[r²SCAN] LuCd2 (P6/mmm): V/N = 23.1 Å³/atom
[r2SCAN+D3(BJ)] NbSnSSe3 (P3m1) (remark: without LO-TO splitting): highest phonon wavenumber at q = 0 (without LO–TO splitting) = 339 cm-1
[r²SCAN] CaAgZnAl2 (Imm2): electron-phonon coupling constant λ = 0.424, electronic MFP λe (T = 300 K) = 9.160 nm
[HSE] NbPt3 (Pm-3m), (001) biaxial strain, ε = +1%: computed energy band gap = 0.00 eV
[PET-OMAD-S (machine-learned potential)] InGa2Al3P6 (P-4m2), under 1 GPa: V/N = 20.8 Å³/atom
[GGA-PBEsol] TaPt (Cmcm): ρ = 19.14 g cm⁻³, average nearest-neighbor distance = 2.739 angstrom, a-axis length = 2.787 angstrom, lattice constant b = 10.40 angstrom, unit cell dimension c = 4.501 angstrom, Ta-site bond length averaged over the 9 nearest neighbours = 2.781 angstrom
[GGA-PBEsol] HgTl2PbBr4 (C2/m): lowest zone-center optical phonon frequency (negative if imaginary) = 13.70 cm-1, average high-frequency dielectric constant = 6.377, static refractive index n(0) averaged over directions = 2.525
[r2SCAN-L] Cu3Sc2AlO6 (C2/m) (remark: doubtful: it includes the strain energy of another functional's geometry): ΔHf = -2.41 eV/atom
[HSE06+D3] 4H-SnS2 (P6_3mc), [0001]–[1-100] shear strain: +3.6% (remark: without LO-TO splitting): highest phonon wavenumber at q = 0 (without LO–TO splitting) = 371 cm-1; vs measured: unstrained SnS2 (P-3m1): highest zone-centre phonon 339 cm⁻¹ (single crystal, room-temperature far-infrared reflectivity)
[r²SCAN] Cu2InAlO4 (C2/m): electron band mass = 0.54 m0
[HSE] NbTi3N4 (Pmmm), at the lattice parameters of HfTi3N4: computed energy band gap = 0.00 eV
[SG4] BiSbO4 (I41/a): lowest zone-center optical phonon frequency (negative if imaginary) = 51.37 cm-1, average high-frequency dielectric constant = 6.078, static refractive index n(0) averaged over directions = 2.465, birefringence Δn (ne − no) = -0.027
[MACE-MPA-0 (machine-learned potential)] Pb5Se3Te2 (Immm), at 4 GPa: V/N = 29.8 Å³/atom
[GGA-PBEsol] Ti6CdCu2 (Fmmm): V/N = 15.8 Å³/atom
[DFT-LDA] Ga2NP (R3m): ΔHf = -0.36 eV/atom
[vdW-DF2] SrMg5 (P6/mmm): lowest zone-center optical phonon frequency (negative if imaginary) = 59.67 cm-1
[GGA-PBEsol] GaPOS3 (P1): computed energy band gap = 2.83 eV
[r2SCAN+D3(BJ)-ATM] Na2ThCl6 (P-31m): V/N = 28.6 Å³/atom
[GGA-PBEsol] In4GaN4Sb (R3m) (remark: without LO-TO splitting): highest phonon wavenumber at q = 0 (without LO–TO splitting) = 659 cm-1
[MACE-MPA-0 (machine-learned potential)] MoZr2TiN4 (Cmmm): lowest zone-center optical phonon frequency (negative if imaginary) = -60.56 cm-1
[r2SCAN+rVV10] Ca2LaN2 (R-3m): V/N = 22.0 Å³/atom
[GGA-PBEsol] Sc2InAl2GaN6 (Pm): electron band mass = 0.50 m0
[r2SCAN+SOC] RbKAuAs (Ama2): V/N = 31.2 Å³/atom
[DFT-LDA] Mg3Te2S (Cc): electron band mass = 0.18 m0
[PET-OMat-S (machine-learned potential)] Pd2Au2Zn (I4/mmm): V/N = 16.0 Å³/atom
[GGA-PBEsol] LiCd2GaS4 (I-42m), at the lattice parameters of LiZn2GaS4 (remark: without LO-TO splitting): highest phonon wavenumber at q = 0 (without LO–TO splitting) = 502 cm-1
[GGA-PBEsol] PbCdSe2 (P4/nmm): lowest zone-center optical phonon frequency (negative if imaginary) = -32.07 cm-1
[r²SCAN] Hf2N (P-3m1): ΔHf = -1.36 eV/atom
[r2SCAN+D3(BJ)-ATM] In4AlBi4Sb (P1): average DOS within approximately ±0.4 eV of the Fermi level = 0.063 states/eV per atom
[r²SCAN] Be5Zr (P6/mmm): average DOS within approximately ±0.2 eV of the Fermi level = 0.262 states/eV per atom, Hill shear modulus = 116.1 GPa, Young's modulus (Voigt–Reuss–Hill average) = 268.0 GPa, stiffness matrix element C11 = 249.2 GPa, stiffness matrix element C12 = 89.42 GPa, stiffness matrix element C13 = 51.73 GPa
[HSE] Sc4AsSb2Bi (P2/m): lowest zone-center optical phonon frequency (negative if imaginary) = 69.92 cm-1
[DFT-LDA] GeSi7 (R3), at the lattice parameters of SnSi7: average DOS within approximately ±0.2 eV of the Fermi level = 0.140 states/eV per atom